[PET-MAD-S 1.6 (machine-learned potential)] Sn2GeSi5 [P-42m], +1.5% uniaxial strain along [110]: energy relative to the unstrained cell = 1.606 meV/atom, uniaxial stress, positive in tension = 1.478 GPa
[HSE06] LaScSi₂ [Amm2]: bulk modulus = 83 GPa
[PBEsol] CdRbClBr₂ [P2₁/m], (001) plane strained biaxially by +1.5%, remaining dimensions unchanged: static permittivity = 9.1
[PET-MAD-S 1.6+D3(BJ) (machine-learned potential)] TaNaN₂ [I4̄2d]: elastic constant C44 = 48.23 GPa, Poisson's ratio (Hill average) = 0.277, longitudinal speed of sound in a polycrystal = 4.220 km/s, transverse speed of sound in a polycrystal = 2.343 km/s, elastic Debye temperature = 311.8 K
[rMS-RPBEl] PdRb₂AsP [P2₁/m]: volume = 32.3 Å³/atom
[PET-MAD-S 1.6+D3(BJ) (machine-learned potential)] InNaH₄ [Cmcm]: energy of formation = 0.01 eV/atom
[revTPSS] CoFe₂Si [F4̄3m], with the lattice vectors of Fe₂CoGe: net moment = 1.25 μB/atom; vs observed: unstrained CoFe2Si (inverse Heusler Xa (Hg2CuTi type), F-43m): saturation moment per atom 1.248 μB
[r2SCAN+rVV10] SnGe₃Se₄ [Pm]: energy of formation = -0.27 eV/atom
[HISS] NiPd₂Co [P4/mmm] (remark: doubtful: it relaxed to a cell whose proportions differ from the given one's by over 8%): lowest optical phonon at the zone centre (negative if imaginary) = 110.6 cm⁻¹
[r2SCAN+rVV10] TaIn2F8 [C2/m]: energy of formation = -2.87 eV/atom
[MACE-MPA-0 (machine-learned potential)] Ga₃AlN₂P₂ [P3m1]: shear modulus (Hill average) = 40.15 GPa, Young's modulus (Hill average) = 103.8 GPa, elastic constant C11 = 133.1 GPa, elastic constant C12 = 53.71 GPa, elastic constant C13 = 52.00 GPa, elastic constant C33 = 171.2 GPa
[PBEsol] SnGeSi₆ [Amm2]: calculated band gap = 0.00 eV
[r2SCAN+D3(BJ)-ATM] LaScNb2O8 [I-4]: calculated band gap = 3.95 eV
[HSE06] AlAuLiCa [Cmc2₁] (remark: doubtful: it includes the strain energy of another functional's geometry): energy of formation = -0.52 eV/atom
[MACE-MPA-0 (machine-learned potential)] SnHgPbS₃ [P3m1]: volume = 24.4 Å³/atom
[SOGGA] Pb₂TlKBr₆ [R3]: calculated smallest direct gap = 2.353 eV